Calculated properties

Calculations on the (40-1) SbTeSe surface in C2/m with r2SCAN+D4 yield a surface energy of 0.28 J/m2.
With r2SCAN, we obtain for Sc<sub>16</sub>Al<sub>47</sub>Si in I4/mmm a bulk modulus of 94 GPa.
Calculations on neutral V<sub>Cu</sub> in Ca<sub>2</sub>Cu<sub>2</sub>Ag in Cmmm with r2SCAN yield a change of the net moment by a vacancy of 0.00 μB.
Calculations on the (114) Ge<sub>2</sub>BAs surface in I-42d with r2SCAN yield a surface energy of 1.25 J/m2.
Calculations on Ba2HfO4 in I4/mmm with HSE06 yield a volume of 16.7 Å³/atom.
With r2SCAN, we obtain for Zr<sub>3</sub>TaO in Pm-3m a density of 8.69 g/cm³, an energy above competing phases of 109 meV/atom, a cohesive energy of 6.68 eV/atom and a states at Fermi level of 0.50 per eV per atom.
With r2SCAN+rVV10, we obtain for BaPd<sub>2</sub>BiSb in P2<sub>1</sub>/m a mean energy of a set of vacancies of 1.22 eV.
Calculations on TaGa in P4/mmm with r2SCAN yield a volume of 16.3 Å³/atom.
Calculations on the (112) LaCuSb<sub>2</sub> surface in P4/nmm with r2SCAN+rVV10 yield a surface energy of 1.00 J/m2.
Calculations on La<sub>3</sub>Ag<sub>3</sub>Bi<sub>4</sub> in I-43d with HSE06 yield a computed band gap of 0.76 eV.
With HSE06, we obtain for Na3ScBr6 in P-31c a computed least direct gap of 4.80 eV.
Calculations on the (10-2) LuTa<sub>3</sub>O<sub>9</sub> surface in P2<sub>1</sub>/m with r2SCAN yield a surface energy of 0.93 J/m2.
With r2SCAN+rVV10, we obtain for neutral V<sub>O</sub> in Bi<sub>5</sub>Ir<sub>2</sub>O<sub>12</sub> in C2/m (μ_O at the O-rich limit) a formation energy of 1.66 eV.
With r2SCAN0, we obtain for Sr<sub>5</sub>SnNb<sub>36</sub>O<sub>96</sub> in C2 a band gap by r2SCAN0 of 3.68 eV.
Calculations on the (001) Mg<sub>2</sub>AgAl surface in Cmcm with r2SCAN yield an adsorption energy of F by r2SCAN of -2.051 eV.
Calculations on Ta<sub>3</sub>Ni in P4<sub>2</sub>/n with r2SCAN yield a density of 15.31 g/cm³, a cohesive energy of 7.20 eV/atom and a states at Fermi level of 1.038 per eV per atom.
With r2SCAN+U, we obtain for HfV<sub>3</sub>O<sub>9</sub> in Cc a free energy of adsorbed OH of -0.89 eV.
Calculations on the (021) Co<sub>15</sub>AgB<sub>16</sub> surface in Cm (spin-paired calculation) with r2SCAN yield a surface energy of 2.03 J/m2.
Experimentally, BaZnO2 (P3121) has a volume of 17.00 Å³/atom (diffraction). Calculations on BaZnO<sub>2</sub> in P3<sub>1</sub>21 with r2SCAN yield a volume of 16.8 Å³/atom.
With r2SCAN, we obtain for the (110) surface of Cu15Sn4 in I-43d (remark: perhaps lowered by a distortion) a surface energy of 1.19 J/m2.
With r2SCAN, we obtain for the (10-10) Ca<sub>2</sub>Pd<sub>6</sub>P<sub>3</sub> surface in P-62m a surface energy of 1.03 J/m2.
With r2SCAN, we obtain for Sc<sub>2</sub>InSe in P4/nmm a volume of 22.3 Å³/atom.
With r2SCAN, we obtain for Hf<sub>3</sub>Nb<sub>2</sub>B<sub>6</sub> in Cmmm a net magnetic moment of 0.00 μB/atom.
With HSE06, we obtain for Y<sub>2</sub>Se<sub>3</sub> in R-3m a computed least direct gap of 3.15 eV.